| Crystal | Symmetry | System | Functional | Remark | Result | measured |
|---|---|---|---|---|---|---|
| Co2ThSi2 | No. 139 | (103) face | r2SCAN | on (103), nearest to Co | r2SCAN energy of CH4 fragments coadsorbed on neighboring sites 0.78 eV | - |
| AuNi2Mg3La3 | No. 62 | (001) face, spin-unpolarized | r2SCAN | - | WF 2.70 eV | - |
| CrInO4Cl | No. 85 | - | G₀W₀@r2SCAN | - | bandgap calculated with G0W0 4.59 eV | - |
| NiRaSi | No. 62 | - | r2SCAN | - | E_f -0.42 eV/atom | - |
| Tl2CsI3 | No. 71 | - | HSE06 | - | calculated band-gap energy 2.78 eV | - |
| NiScY | No. 69 | - | PBE | - | volume per atom 21.5 Å³/atom | - |
| WS2 with 30% MoS2, doped with 10^16.2 cm⁻³ Nb, grown at 900 °C with anion share 1 and 10^−4 bar of hydrogen, annealed at 550 °C | - | - | VASP (PBEsol) | hydrogen from H2 or its compound with the anion, whichever gives it the lower chemical potential | log10 p (cm^-3) 16.14; chemical potential excess over saturation -1.65 eV | - |
| GaCoPu | No. 12 | - | r2SCAN | - | calculated band-gap energy 0.00 eV | - |
| AgSrSb | No. 129 | - | r2SCAN+rVV10 | - | theoretical density 6.33 g/cm^3; energy above the convex hull of competing phases 60 meV/atom; E_coh per atom 3.45 eV/atom; DOS at EF 0.02 per eV per atom | - |
| Hf2KN3 | No. 164 | - | HSE06 | - | calculated band-gap energy 2.76 eV | - |
| ZnTe, doped with 10^17.9 cm⁻³ As, grown at 950 °C with anion share 0.25 | - | - | Our DFT code (r2SCAN) | - | log10 p (cm^-3) 18.12; log10 of the compensating charge concentration in cm⁻³ 12.38; log10 dopant solubility [cm^-3] 20.41; chemical potential excess over saturation -1.18 eV | - |
| SrEuF4 | P4/mmm | - | r2SCAN | the magnetic order is undecided | maximum local magnetic moment 6.79 μB; magnetisation μ0M 0.84 T; E(lowest non-FM order) − E(FM) 0.0 meV per magnetic atom | - |
| −1%-strained Cu/Ru(0001) surface at 10 Pa and 200 °C | - | - | VASP (RPBE) | counted from water less hydrogen | ΔE_O 0.81 eV | - |
| rock-salt magnesium selenide | No. 225 | - | r2SCAN+rVV10 | - | total magnetic moment per atom 0.00 Bohr magnetons per atom | - |
| Ir3Ru/Ru(0001) surface at 10000 Pa and 160 °C | - | - | RPBE | - | lowest ΔE for place exchange with the second layer 0.26 eV; O + H reaction barrier 1.12 eV | - |
| AlNaGe2O6 | No. 146 | - | r2SCAN | - | E_f -2.16 eV/atom | - |
| Al7N5 | P3m1 | - | r2SCAN | - | theoretical density 3.02 g/cm^3; energy above the convex hull of competing phases 116 meV/atom; E_coh per atom 5.33 eV/atom; DOS at EF 0.12 per eV per atom | - |
| TmPdGe | Imm2 | (021) surface | r2SCAN | - | γ_surf 1.48 J/m² | - |
| Si–NH–Si(NH) dimer capped with HO– (left) and –F (right) at a strain of −1% | - | - | VASP (PBE, half hole) | - | oxygen 1s binding-energy shift ΔEB -0.08 eV; nitrogen 1s binding-energy shift ΔEB -0.62 eV; Si 2p binding energy shift of the left atom 1.52 eV; ΔEB(Si 2p) of the right atom 1.92 eV | - |
| chromium oxybromide (CrOBr) | No. 59 | - | r2SCAN+rVV10 | - | volume per atom 17.3 Å³/atom | volume = 17.40 Å³/atom (diffraction) |
| K2ZnTe2 | Ibam | Sb on Te's site | r2SCAN+rVV10, against HSE06's band edges | - | donor transition level below the conduction band minimum 2.63 eV; dopant's acceptor transition level relative to the VBM 1.34 eV; deepest defect transition level, from the nearer of the VBM and CBM 1.34 eV | - |
| La2C2Te | No. 15 | - | r2SCAN+rVV10 | - | total magnetic moment per atom 0.00 Bohr magnetons per atom | - |
| GaP with 20% AlP, doped with 10^17.25 cm⁻³ Be, grown at 1000 °C with anion share 0.45 and 10^−1 bar of hydrogen, annealed at 550 °C | - | - | VASP (PBEsol) | - | log10 p (cm^-3) 17.21; acceptor binding energy 0.0476 eV; log10 of the compensating charge concentration in cm⁻³ 13.04; chemical potential excess over saturation -1.25 eV | - |
| BiBaO2Cl | No. 63 | - | DD-r2SCANH with spin-orbit coupling | - | energy by which the lowest direct gap exceeds the band gap with the DD-r2SCANH functional 0.03 eV | - |
| PtRh2Re | No. 123 | - | r2SCAN | - | volume per atom 14.3 Å³/atom | - |
| crystal of WS2 with niobium doping of 10^20.7 per cm³, thermally annealed at 600 °C following 1100 °C growth at anion share 1 under hydrogen at 10^−4 bar | - | - | HSE06 with charged-cell correction | hydrogen from H2 or its compound with the anion, whichever gives it the lower chemical potential | acceptor binding energy 0.177 eV | - |
| 1:2 ordered perovskite barium magnesium niobate | - | neutral O vacancy defect | r2SCAN | - | change in total cell magnetization due to one vacancy 0.00 μB | - |
| ScBe2 | P6/mmm | - | r2SCAN | - | theoretical density 2.53 g/cm^3; E_coh per atom 3.93 eV/atom; DOS at EF 0.479 per eV per atom | - |
| ThCr2Si2-type Co2LaP2 | No. 139 | - | r2SCAN | - | volume per atom 15.9 Å³/atom | - |
| MnCo2Ge | No. 225 | (110) face | learned potential, on a structure that it relaxed and DFT didn't | - | H adsorption energy from a machine-learned potential (geometry optimized with that potential, not DFT) -0.90 eV; N adsorption energy from a machine-learned potential (geometry optimized with that potential, not DFT) -0.80 eV; MLIP-predicted adsorption energy difference (H minus N) at the MLIP-optimized geometry without DFT reoptimization -0.09 eV | - |
| Mo2O11P2 | No. 11 | (001) face | band alignment in G0W0 (on r2SCAN's bands) | - | G0W0 ionization potential 10.21 eV; EA (G0W0, most stable surface) 5.66 eV | - |
| rock-salt VN | Fm-3m | (210) surface | r2SCAN+rVV10 | - | γ_surf 2.00 J/m² | - |